Within PET-OMAD-S (machine-learned potential), HfRu2TiO8 (space group Cmm2) is found to have a B0 of 239 GPa.
Rb2In4IClBr4 (space group Cmmm) was studied in PET-MAD-S 1.6 (machine-learned potential), where its heat of formation equals -1.20 eV per atom.
Within r2SCAN meta-GGA, YScGe2O7 (space group C2) is found to have a harmonic average of the effective mass of holes over crystal directions of 1.890 m_e.
Within HISS, YCa2SbO6 (space group R3) is found to have a calculated min. direct gap of 6.874 eV.
Within r2SCAN+D3(BJ), CaMgVI6 (space group P312) (-1% biaxial strain in the (0001) plane) is found to have a volume of 35.3 Å^3/atom.
Within rVV10, Bi2OS2 (space group P4/nmm) is found to have a calculated min. direct gap of 1.005 eV. Measurements on Bi2OS2 (P4/nmm) find a band gap of 0.99 eV (tetragonal layered, CeOBiS2 type, powder, diffuse reflectance).
Within MACE-MPA-0 (machine-learned potential), Ti4CuAgAl6 (space group C2/m) is found to have a volume of 15.7 Å^3/atom.
Within HISS, RbCdIrBr5Cl (space group P1) is found to have a volume of 33.9 Å^3/atom.
In7AlAs8 (space group F-43m) was studied in r2SCAN meta-GGA, where its volume equals 27.7 Å^3/atom.
Within r2SCAN meta-GGA, TiV2Ir (space group P42/mmc) is found to have a heat of formation of -0.57 eV per atom.
Hf2GaSb3 (space group P-4m2) (at 3 GPa) was studied in vdW-DF3-opt2, where its electronic density of states near the Fermi level (within about 0.2 eV) equals 0.371 states/eV per atom.
Na2Ca2AsP (space group P-4m2) was studied in r2SCAN meta-GGA, where its volume equals 26.6 Å^3/atom.
Within r2SCAN meta-GGA, ZnPd2In (space group Fm-3m) is found to have a heat of formation of -0.56 eV per atom.
Within SevenNet-0 (machine-learned potential), SrCaAu2Ga2 (space group P-3m1) (-0.75% uniaxial strain along [1-100]) is found to have a lowest zone-centre optic mode frequency (negative when imaginary) of 41.61 1/cm.
Within HSE06 hybrid DFT, RbGaF4 (space group P4/mmm) (remark: doubtful: two programs disagree under PBEsol) is found to have a volume of 15.8 Å^3/atom.
Within r2SCAN+D3(BJ), As2Se3 (space group C2/m) (remark: without LO-TO splitting) is found to have a highest Γ-point phonon frequency of 252 1/cm.